Computed values

As3Cd2PPbSi (P1) by r2SCAN => calculated density 5.689 g/cm^3, avg. NN distance r_NN 2.427 Å, lattice parameter a 5.983 Å, unit-cell edge length b 6.017 Å, lattice constant c 7.161 Å, avg. distance from Cd to its 4 NNs 2.640 Å
CuO2Sr (Cmcm) by r2SCAN => calculated density 5.641 g/cm^3, avg. NN distance r_NN 2.102 Å, lattice parameter a 3.392 Å, unit-cell edge length b 11.30 Å, lattice constant c 5.629 Å, avg. distance from Cu to its 4 NNs 1.945 Å; vs experiment: density = 5.32 g/cm³ (single crystal, X-ray density), a = 3.577, b = 16.342, c = 3.918 Å (orthorhombic zigzag-chain, single crystal, Cmcm setting, on the paper's own axes)
S5Se3Zr4 (Cm) by rVV10 => calculated density 4.344 g/cm^3, avg. NN distance r_NN 2.617 Å, lattice parameter a 12.97 Å, unit-cell edge length b 7.488 Å, lattice constant c 6.000 Å, conventional unit-cell parameter β 90.69 degrees
InIr4Y (F-43m) by r2SCAN => calculated density 15.48 g/cm^3, avg. NN distance r_NN 2.786 Å, lattice parameter a 7.473 Å, ⟨d⟩ from the Ir site to its 6 NNs 2.642 Å